First-principles data

- WZ aluminum arsenide, on the lattice of GaAs: DFT-PBEsol (remark: without LO-TO splitting) highest-frequency Γ mode without LO–TO splitting 361 cm⁻¹ [measured: unstrained AlAs (zinc blende, F-43m): highest zone-centre phonon 363 cm⁻¹ (Raman)]
- Cu8CrO6 [P63cm]: PBE+U heat of formation -0.69 eV/atom
- Zn₂MgWO₆ [I4/m]: DFT (r2SCAN) (remark: without LO-TO splitting) highest-frequency Γ mode without LO–TO splitting 996 cm⁻¹
- GeBi₂S₄, nanosheet: DFT (LDA) average in-plane Young's modulus of the sheet 81.43 N/m